First-principles data

| Formula | Space group | Case | experiment | Functional | Remark | Result |
|---|---|---|---|---|---|---|
| NaTlFe2S4 | Cm, monoclinic | - | - | SCAN | not the ground state; doubtful | DOS within ~0.4 eV of E_F 0.765 states/eV per atom |
| MgZnSSe | P6_3mc, hexagonal | 1 GPa | - | DD-r2SCANH | - | calculated E_gap 3.75 eV |
| Ba3SrAg4Te6 | Cm, monoclinic | - | - | PBEsol | - | B_0 39 GPa |
| CaCdSn | P6_3mc, hexagonal | in the unit cell of SrCdSn | - | HSE06 | - | min. optical phonon freq. at Γ (imag. as negative) 63.45 1/cm |
| NiPtF6 | R-3, rhombohedral | - | - | optPBE-vdW | - | calculated E_gap 1.12 eV |
| GeSbSe3 | R-3, rhombohedral | -0.5% [1-100] uniaxial strain | - | rVV10 | - | E(ε) − E(0) 0.116 meV/atom; uniaxial tensile stress (negative in compression) -0.269 GPa |
| CaAlSi | I41md | - | - | r2SCAN | - | formation energy per atom -0.43 eV/atom |
| Ba2GeSe4 | Ama2, orthorhombic | -2.4% biaxial (001) strain at constant perpendicular cell length | - | PBEsol | - | static ε_r 11.9 |
| V4ZnC2P | P-6m2, hexagonal | - | - | PBEsol | - | formation energy per atom -0.62 eV/atom |
| GeTiO4 | Cc | +2% biaxial strain in the (100) plane | - | r2SCAN | doubtful: the cells may differ in a second way, such as a distortion that only some of them made, so their differences needn't come from the stated change | calculated minimum direct band gap 4.764 eV |
| Sc6Sn2N | Fm-3m | - | - | MGGAC | - | calculated E_gap 0.00 eV |
| MgRuAs | P4/nmm, tetragonal | - | - | MACE-MPA-0 (machine-learned potential) | - | arithmetic mean of the Voigt and Reuss shear moduli 45.71 GPa; VRH Young's modulus 119.2 GPa; C11 168.5 GPa; C12 67.19 GPa; C13 67.47 GPa; C33 171.2 GPa |
| Mn6GaSn2Si3 | Cmmm, orthorhombic | 16 GPa | - | HSE03 | doubtful: the cell isn't fully relaxed | calculated E_gap 0.00 eV |
| BeZnSnSiP4 | I-4, tetragonal | - | - | r2SCAN | - | min. optical phonon freq. at Γ (imag. as negative) 118.1 1/cm; direction-averaged optical dielectric constant 9.609; n_∞ (orientational average) 3.100 |
| CoCuAl | I4mm, tetragonal | -2.4% [110] uniaxial strain | - | r2SCAN | - | cell volume per atom 11.5 Å³ per atom |
| ordered Sc0.75In0.25N | Pm-3m, cubic | 7.5 GPa | - | HSE12s | - | calculated E_gap 1.46 eV |
| Ti3VC2N2 | P4mm, tetragonal | - | - | HSE06 | - | DOS within ~0.2 eV of E_F 0.271 states/eV per atom |
| NbWMo2 | F-43m, cubic | - | - | r2SCAN | - | electron-phonon resistivity at 300 K 5.8 μΩ·cm |
| RhBiS | P2_13, cubic | - | - | PBEsol | - | B_0 129 GPa |
| ordered Mg0.5Cd0.5Te | P4/mmm, tetragonal | - | - | HSE06 | - | min. optical phonon freq. at Γ (imag. as negative) 30.66 1/cm |
| ScTiPt2 | P4/mmm, tetragonal | - | - | r2SCAN+rVV10 | - | formation energy per atom -1.07 eV/atom |
| BaAgZn2Ga | Imm2, orthorhombic | 2 GPa | - | r2SCAN | - | DOS within ~0.2 eV of E_F 0.415 states/eV per atom |
| Na2MgCl4 | Cmmm, orthorhombic | - | Na2MgCl4 (Pbam): refractive index = 1.579 (at 589 nm, least principal value) | G0W0+BSE | - | binding energy E_b of the lowest-energy direct exciton 1.027 eV; energy of the first bright exciton 7.642 eV; index of refraction at 589 nm (excitons included) 1.594 |
| CuSiP2 | P-4m2, tetragonal | - | - | PBEsol | - | elastic Debye temperature θ_D 430.9 K |
| Sc3PS2 | Immm, orthorhombic | - | - | HSE06 | - | elastic Debye temperature θ_D 561.7 K |
| K2NiCl4 | P4/mmm, tetragonal | - | - | LDA | doubtful | hole effective mass m_h* harmonically averaged over directions 4.420 m0 |
| HfTi2SiO8 | Imm2, orthorhombic | in the unit cell of HfTi2GeO8 | - | HSE06 | - | calculated E_gap 3.35 eV |
| 2H-GaP | - | +0.5% (11-20) biaxial strain | GaP (P63mc): band gap = 2.19 eV (nanostructure, film, 10 K, photoluminescence excitation) | r2SCAN | - | calculated E_gap 1.71 eV |
| BaYAu2 | P4/mmm, tetragonal | - | - | r2SCAN | - | mass per unit volume 9.525 g/cm^3; mean nearest-neighbour distance 3.155 angstrom; lattice constant a 3.753 angstrom; c-axis lattice parameter 7.677 angstrom; ⟨d_NN⟩ (Y site, 8-fold coordination) 3.053 angstrom |
| β-MgAgSb | - | - | - | r2SCAN | - | lattice constant a 4.396 angstrom; c-axis lattice parameter 6.889 angstrom; mass per unit volume 6.334 g/cm^3; mean nearest-neighbour distance 2.890 angstrom |
| HgZn4STe4 | I-4 | - | - | MACE-MPA-0 (machine-learned potential) | - | min. optical phonon freq. at Γ (imag. as negative) 41.92 1/cm |
| GeSeTe | P21/m | - | - | r2SCAN+rVV10 | - | highest Gamma-point phonon wavenumber of the calculated cell 229.8 1/cm |